First-principles data

When orthorhombic Gd5Lu3O12 (I212121) is calculated with DFT (r2SCAN) (remark: without LO-TO splitting), the highest optical phonon frequency at Γ is 588 cm⁻¹.
We ran r2SCAN+rVV10 on orthorhombic BaAu2VSe4 (I222) (remark: without LO-TO splitting) and found that its highest optical phonon frequency at Γ is 336 cm⁻¹.
When orthorhombic CaNi2Fe(PO4)3 (Imma) is calculated with r2SCAN+U (remark: without LO-TO splitting), the highest optical phonon frequency at Γ is 1116 cm⁻¹.
When orthorhombic Ag2TeSe2S (Cmc21) is calculated with r2SCAN+rVV10 (remark: has imaginary modes; without LO-TO splitting), the highest optical phonon frequency at Γ is 319 cm⁻¹.
We ran r2SCAN+U+rVV10 on monoclinic Mn(BF4)2 (manganese(II) tetrafluoroborate) (C2/m) (remark: has imaginary modes; without LO-TO splitting) and found that its highest optical phonon frequency at Γ is 1183 cm⁻¹.
When rhombohedral Ba3Y4O9 (R32) is calculated with DFT (r2SCAN) (remark: without LO-TO splitting), the highest optical phonon frequency at Γ is 663 cm⁻¹.
When SnS (P-1) is calculated with r2SCAN+rVV10 (remark: without LO-TO splitting), the highest optical phonon frequency at Γ is 255 cm⁻¹.
We ran r2SCAN+U on trigonal NiInGaF6 (P312) (remark: without LO-TO splitting) and found that its highest optical phonon frequency at Γ is 510 cm⁻¹.
When hexagonal RuB (ruthenium monoboride) (P-6m2) is calculated with DFT (r2SCAN) (remark: without LO-TO splitting), the highest optical phonon frequency at Γ is 544 cm⁻¹.
When pyrochlore In2Ru2O7 is calculated with DFT (r2SCAN) (remark: has imaginary modes; without LO-TO splitting), the highest optical phonon frequency at Γ is 748 cm⁻¹.
In experiments on GeAs (C2/m), the highest zone-centre phonon is 308 cm⁻¹ (single crystal, polarized Raman). We ran r2SCAN+rVV10 on rhombohedral GeAs (germanium arsenide) (R3m) (remark: without LO-TO splitting) and found that its highest optical phonon frequency at Γ is 316 cm⁻¹.
We ran DFT (r2SCAN) on rhombohedral Mg3TeO6 (magnesium orthotellurate) (R3) (remark: without LO-TO splitting) and found that its highest optical phonon frequency at Γ is 719 cm⁻¹.
When rhombohedral Mg3CoCl8 (R-3m) is calculated with r2SCAN+U+rVV10 (remark: without LO-TO splitting), the highest optical phonon frequency at Γ is 366 cm⁻¹.
When orthorhombic RbFeF4 (rubidium tetrafluoroferrate(III)) (Pbcm) is calculated with r2SCAN+U (remark: without LO-TO splitting), the highest optical phonon frequency at Γ is 580 cm⁻¹.
We ran DFT (r2SCAN) on Na2MgSiO4 (Pc) (remark: without LO-TO splitting) and found that its highest optical phonon frequency at Γ is 952 cm⁻¹.
We ran r2SCAN+rVV10 on orthorhombic CsSr2Cl5 (Immm) (remark: without LO-TO splitting) and found that its highest optical phonon frequency at Γ is 245 cm⁻¹.